Task: estimate the rev-vdW-DF2 result for B6N5P [Amm2].
Answer: theoretical band gap 0.36 eV

When unstrained BN (hexagonal, P63/mmc) is measured, the band gap is 6.0 eV (direct).
Q: What does non-SCC DFTB+LJ (tight binding) give for h-BN (uniaxially strained by -0.8% along [1-100]) (remark: doubtful: the k-points may have missed a band edge, or a crossing of bands)?
A: The theoretical band gap is 3.41 eV.

Task: estimate the HSE06@PBE result for trigonal tin bismuth telluride SnBi4Te7 [P-3m1, trigonal] (-0.75% isotropic strain within the (0001) plane) (remark: doubtful: the step to a band edge, which was taken from another method's bands, may not hold here).
Answer: theoretical band gap 0.61 eV

Task: estimate the PBE0@PBE result for trigonal Cd3S2Se [P3m1, trigonal] (under biaxial strain of -3% in the (0001) plane, other dimensions fixed).
Answer: theoretical band gap 2.29 eV

Task: estimate the GW (G0W0 from PBEsol) result for Mg3ZnO4 [Pm-3m].
Answer: theoretical band gap 4.49 eV

Q: What does MS2 give for a sheet of HfNBr?
A: The theoretical band gap is 2.29 eV.

Q: What does PBE+SOC give for hexagonal Pt6SnGeSi [P-6, hexagonal]?
A: The theoretical band gap is 0.00 eV.

Q: What does DFT (PBEsol) give for MgPdZn [Imma] (on the lattice of MgNiZn)?
A: The theoretical band gap is 0.00 eV.

Measurements on ZnTe (P63mc) find a band gap of 2.3 eV (nanostructure, micro-photoluminescence of single nanowires at room temperature).
Task: estimate the HSE06 hybrid DFT result for hexagonal ZnTe [P63mc, hexagonal].
Answer: theoretical band gap 2.29 eV

Task: estimate the optB88-vdW result for cubic intermetallic Co3Au [Pm-3m, cubic] (uniaxially strained by +4.5% along [111]).
Answer: theoretical band gap 0.00 eV

Q: What does HSE06@PBE give for monoclinic Ga3Al4P2As5 [Cm, monoclinic] (-1% isotropic strain within the (010) plane)?
A: The theoretical band gap is 1.97 eV.

Q: What does PBE+D3(BJ) give for trigonal Mg2Sb2Te5 [P-3m1, trigonal] (remark: doubtful: the gap is so narrow that the bands may be crossed or inverted)?
A: The theoretical band gap is 0.13 eV.